We ran optPBE-vdW on rhombohedral As4Ga2In3Sb [R3m] and found that its volume is 29 Å³ per atom. When TlGaCl2F4 [C2/m] is calculated with PET-MAD-S 1.6 (machine-learned potential), the volume is 16 Å³ per atom. When ZrRuTe [F-43m] is calculated with HSE, the volume is 20 Å³ per atom. We ran rVV10 on β-indium monoselenide [P6_3/mmc] (ε_[1-100] = +2%, uniaxial) and found that its volume is 31 Å³ per atom. In the lab, AlCu2Ti (Fm-3m) shows a volume of 13.66 Å³/atom (diffraction). We ran SG4 on tetragonal AlCu2Ti [P4/mmm] and found that its volume is 14 Å³ per atom. We ran HSE on rhombohedral Ge2Sn3 [R3m] and found that its volume is 30 Å³ per atom. We ran TPSSh on half-Heusler RhScTe ((001)-plane biaxial strain: +2.25%) and found that its volume is 21 Å³ per atom. When orthorhombic FeGa2 [Fddd] is calculated with r²SCAN, the volume is 13 Å³ per atom.